Calculated properties

Formula & Space group & System & experimental value & Functional & Result \\
\hline
Be2Cd2HgTe5 & Cm & Sb substituting for Te (next to 1 Cd and 3 Hg), 1 in 15 & - & DFT-LDA & lattice constant a 7.373 Å; lattice constant b 4.262 Å; lattice constant c 18.08 Å; mean distance from the doped site to its 4 nearest neighbours 2.670 Å; change in volume per atom -0.630 % \\
ordered Ge0.625Si0.375 & No. 160 & - & - & GGA-PBEsol & lattice constant a 3.943 Å; lattice constant c 77.19 Å \\
chalcopyrite MgSiAs2 & - & - & a = 5.908, c = 10.6 Å & r²SCAN & lattice constant a 5.912 Å; lattice constant c 10.69 Å \\
ordered NaCl0.6Br0.4 & No. 12 & - & - & GGA-PBEsol & lattice constant a 12.82 Å; lattice constant b 5.756 Å; lattice constant c 9.077 Å; density 2.668 g/cm³; mean distance to the nearest neighbour 2.813 Å; β of the conventional cell 134.9 ° \\
InAlAsSb & P3m1 & Sn substituting for In, 1 in 9 & - & GGA-PBEsol & lattice constant a 4.335 Å; lattice constant c 7.071 Å; mean distance from the doped site to its 4 nearest neighbours 2.734 Å; change in volume per atom 0.555 % \\
Ga2AlNAs2 & No. 119 & - & - & GGA-PBEsol & lattice constant a 3.744 Å; lattice constant c 15.76 Å; density 4.966 g/cm³; mean distance to the nearest neighbour 2.247 Å; shortest distance between two atoms 2.097 Å \\
GaAlAsSb & No. 156 & - & - & GGA-PBE & lattice constant a 4.231 Å; lattice constant c 6.962 Å; density 4.513 g/cm³; mean distance to the nearest neighbour 2.549 Å; shortest distance between two atoms 2.497 Å \\
Li8ZrO6 & No. 148 & - & - & GGA-PBEsol & lattice constant a 5.458 Å; lattice constant c 15.42 Å \\
Mo4Se3Te5 & P3m1 & Sb substituting for Mo (site 1 of 4), 1 in 12 & - & rev-vdW-DF2 & lattice constant a 3.502 Å; lattice constant c 27.15 Å; mean distance from the doped site to its 6 nearest neighbours 2.874 Å; change in volume per atom 2.393 % \\
CdZn3S3Se & No. 6 & selenium-site bismuth, (001) biaxial strain ε∥ = +1% (ordered-cell indexing), 1 of 4 sublattice sites & - & GGA-PBEsol & lattice constant a 6.501 Å; lattice constant b 3.942 Å; lattice constant c 6.830 Å; mean distance from the doped site to its 4 nearest neighbours 2.652 Å; change in volume per atom 1.493 % \\
AgSbI4 & No. 156 & antimony-site arsenic, 1 out of 4 & - & PBE+D3(BJ) & lattice constant a 4.304 Å; lattice constant c 12.34 Å; mean distance from the doped site to its 6 nearest neighbours 2.983 Å; change in volume per atom -1.469 % \\
TiAs2 & No. 58 & - & - & GGA-PBEsol & lattice constant a 8.847 Å; lattice constant b 13.12 Å; lattice constant c 3.460 Å; density 6.538 g/cm³; mean distance to the nearest neighbour 2.600 Å; shortest distance between two atoms 2.537 Å \\
Ta3Mo2CrN6 & No. 156 & - & - & GGA-PBEsol & lattice constant a 2.852 Å; lattice constant c 16.90 Å \\
ordered ZnSe0.5S0.5 & No. 31 & - & - & GGA-PBEsol & lattice constant a 3.875 Å; lattice constant b 6.721 Å; lattice constant c 6.361 Å; density 4.847 g/cm³; mean distance to the nearest neighbour 2.347 Å; shortest distance between two atoms 2.317 Å \\
In2AlGaAs3Sb & No. 6 & aluminum-site iron, 1 out of 4 & - & GGA-PBEsol & lattice constant a 6.914 Å; lattice constant b 4.158 Å; lattice constant c 7.366 Å; mean distance from the doped site to its 4 nearest neighbours 2.413 Å; change in volume per atom -1.008 % \\
ordered Ge0.5Si0.5O2 & No. 65 & silicon-site silver, 1 out of 4 & - & GGA-PBEsol & lattice constant a 6.205 Å; lattice constant b 6.199 Å; lattice constant c 2.859 Å; mean distance from the doped site to its 6 nearest neighbours 2.010 Å; change in volume per atom 5.316 % \\
moissanite-6H (SiC) & - & carbon-site nitrogen (site 2 of 3), 4.17% N doping & - & GGA-PBE & lattice constant a 3.091 Å; lattice constant c 15.16 Å; mean distance from the doped site to its 4 nearest neighbours 1.929 Å; change in volume per atom -0.440 % \\
MgLiSn & No. 216 & - & - & GGA-PBEsol & lattice constant a 6.357 Å; density 3.877 g/cm³; mean distance to the nearest neighbour 2.753 Å; shortest distance between two atoms 2.753 Å \\
PdTeSe & No. 156 & selenium-site bromine, 1 out of 9 & - & GGA-PBE & lattice constant a 3.959 Å; lattice constant c 5.082 Å; mean distance from the doped site to its 3 nearest neighbours 2.744 Å; change in volume per atom 1.678 % \\
BaFe2Al9 & P6/mmm & Au substituting for Fe, 25% Au & - & r²SCAN & lattice constant a 7.999 Å; lattice constant c 4.003 Å; mean distance from the doped site to its 9 nearest neighbours 2.605 Å; change in volume per atom 3.133 % \\
Sr2HfSnO6 & No. 87 & - & - & GGA-PBE & lattice constant a 5.772 Å; lattice constant c 8.311 Å; density 6.818 g/cm³; mean distance to the nearest neighbour 2.188 Å; shortest distance between two atoms 2.073 Å \\
HfSn2S5Se & P3m1 & - & - & r²SCAN+D3(BJ) & lattice constant a 3.676 Å; lattice constant c 17.95 Å \\
CsTiBr3 & No. 194 & - & a = 7.656, c = 6.357 Å (diffraction) & GGA-PBE & lattice constant a 7.976 Å; lattice constant c 6.018 Å; density 4.212 g/cm³; mean distance to the nearest neighbour 2.913 Å; mean distance from Ti to its 8 nearest neighbours 2.763 Å \\
CdZnSiO4 & I212121 & P substituting for O (site 2 of 2), 1 in 16 & - & GGA-PBEsol & lattice constant a 6.786 Å; lattice constant b 7.185 Å; lattice constant c 7.497 Å; mean distance from the doped site to its nearest neighbour 2.213 Å; change in volume per atom 4.372 % \\